Computed values

## orthorhombic TaNiSi2 [No. 31]
MACE-MPA-0 (machine-learned potential) results
bulk modulus B_0: 214 GPa

## tetragonal NaNdO2 [No. 141]
MACE-MPA-0 (machine-learned potential) results
formation energy per atom: -2.79 eV atom⁻¹

## monoclinic Hf2Ti2CN3 [No. 8], biaxially strained by +0.8% in the (001) plane
r2SCAN meta-GGA results
maximum first-shell N–neighbour separation r_max: 2.259 Å
perpendicular strain ε_⊥ along the (001) normal: -0.449 %

## monoclinic MnPTe3 [No. 12]
r2SCAN+rVV10 results
magnetization M: 0.00 μB per atom

## cubic cadmium indium sulfide [No. 227]
DFT (PBEsol) results
atomic volume: 22.9 Å3/atom
expt.: volume 22.48 Å³/atom (diffraction)

## gamma-copper(I) bromide, initial symmetry I-4m2
PBE0 results
calculated E_g: 2.37 eV
expt.: band gap 2.94 eV (cubic, 300 K, direct)

## orthorhombic Hg6SeTe5 [No. 65]
r2SCAN meta-GGA results
volumetric mass density: 9.625 g cm⁻³
avg. NN distance r_NN: 2.967 Å
unit cell dimension a: 6.058 Å
unit-cell parameter b: 18.06 Å
unit cell dimension c: 6.057 Å
average Hg-site bond length (6 nearest neighbors): 3.023 Å

## ilmenite-type manganese metastannate [No. 148], biaxially strained by -0.75% in the (0001) plane
rigid-ion Morse (force field) results
atomic volume: 12.1 Å3/atom
expt.: unstrained MnSnO3 (R-3): volume 12.02 Å³/atom (diffraction)

## ordered W0.5Mo0.5S2, two-dimensional (2D) nanosheet, -0.75% uniaxial strain along the shortest lattice vector
HSE06 hybrid DFT results
EA: 3.96 eV

## D019 trititanium aluminide
EAM (force field) results
atomic volume: 17.8 Å3/atom
expt.: volume 16.72 Å³/atom (300 K, diffraction)

## rhombohedral V2CoNiSi8 [No. 160], +2% biaxial (0001) strain at constant perpendicular cell length
DFT (PBE) results
avg. NN distance r_NN: 2.377 Å
shortest V–X distance (X in the first shell): 2.532 Å
maximum first-shell V–neighbour separation r_max: 2.710 Å

## orthorhombic In5Al2PAs6 [No. 44]
SCAN results
calculated E_g: 0.62 eV

## monoclinic ordered Ga0.125Al0.875P [No. 6], -1% [010] uniaxial strain
optB88-vdW results
calculated E_g: 1.75 eV

## rhombohedral Al5B2As7 [No. 160]
PET-OMAD-S (machine-learned potential) results
stiffness matrix element C44: 36.72 GPa
VRH Poisson's ratio: 0.273
empirically estimated Vickers hardness: 6.244 GPa
polycrystalline P-wave velocity: 5.766 km s⁻¹
v_t (polycrystal): 3.221 km s⁻¹
Debye temperature (elastic): 391.6 K

## Ag5Cu2In5 [P3m1]
r2SCAN meta-GGA results
calculated E_g: 0.00 eV

## CuPt-ordered Ga0.5Al0.5As [No. 160], -2.25% [0001] uniaxial strain
GFN1-xTB (tight binding) results
remark: without LO-TO splitting
highest-frequency Γ mode without LO–TO splitting: 335 cm^-1